| Crystal | Space group | System | Functional | Remark | Result | observed |
|---|---|---|---|---|---|---|
| ordered Sr2.5Ca0.5Ag2Zn | C2/m | - | r2SCAN | - | V/N 28.7 Å^3/atom | - |
| TaNb3Se2 | P4mm | -3% biaxial strain in the (001) plane | HSE12s+SOC | - | density of states N(E) averaged over approximately E_F ± 0.2 eV 0.551 states/eV per atom | - |
| ZrO2 | P42/nmc | - | r2SCAN | - | c33 309.8 GPa; c44 29.88 GPa; Hill-averaged Poisson ratio 0.331; v_L (polycrystal) 6.948 km s⁻¹; shear sound speed (polycrystalline) 3.495 km s⁻¹; elastic Debye temperature θ_D 519.9 K | Poisson's ratio 0.31 (tetragonal, TZP ceramic); ZrO2 (phase not stated): longitudinal speed of sound 7020 m/s (ceramic, sample density 5.70 g/cm3), transverse speed of sound 3660 m/s (ceramic, sample density 5.70 g/cm3) |
| SnPbSSe | R-3m | -1% biaxial strain in the (0001) plane | r2SCAN+rVV10 | - | computed electronic band gap 0.00 eV | - |
| InCa2NaCl6 | R3 | - | PBEsol | - | c13 20.42 GPa; c33 30.69 GPa; c44 12.02 GPa; Hill-averaged Poisson ratio 0.345; v_L (polycrystal) 3.847 km s⁻¹; shear sound speed (polycrystalline) 1.870 km s⁻¹ | - |
| TlAgSe2 | R-3m | +2.4% biaxial strain in the (11-20) plane | PET-MAD-S 1.6 (machine-learned potential) | without LO-TO splitting | maximum zone-center phonon frequency (no LO-TO splitting) 118 cm⁻¹ | - |
| ZnNa4AsP | R3m | - | HSE06 | - | highest phonon frequency at q = 0 for the cell used in the calculation 397.5 cm⁻¹; E_mix (ref. Na4ZnAs2 and Na4ZnP2, both R-3m) 1.534 meV atom⁻¹ | - |
| Li2InAlSeS3 | P1 | -0.8% biaxial strain in the (001) plane | BEEF-vdW | - | strain energy 0.440 meV atom⁻¹; ⟨σ_∥⟩ (tension positive) -0.357 GPa | - |
| BeCd2Mg2Te5 | R3m | - | r2SCAN | - | hole effective mass (harmonic mean over directions) 0.339 m0 | - |
| AgP2 | P2_1/c | - | r2SCAN | - | V/N 19.0 Å^3/atom | volume 18.76 Å³/atom (diffraction) |
| Zn2CoY3 | P4/mmm | - | PBEsol+SOC | - | net spin moment 0.08 μB per atom | - |
| CuZr4Hf | P4/mmm | - | PBEsol | - | density of states N(E) averaged over approximately E_F ± 0.2 eV 1.106 states/eV per atom; G_Hill 37.74 GPa; VRH-averaged elastic modulus E 101.3 GPa; c11 161.8 GPa; c12 56.68 GPa; c13 97.25 GPa | - |
| PtRh2Cu | I4/mmm | - | PBEsol | - | K_0 261 GPa | - |
| VAu | P4/mmm | - | r2SCAN | - | computed electronic band gap 0.00 eV | - |
| PtMoHf2 | P4/mmm | - | rev-vdW-DF2 | - | formation enthalpy -0.66 eV per atom | - |
| ordered Sc0.875Al0.125N | Cmmm | - | PBEsol | - | K_0 216 GPa | - |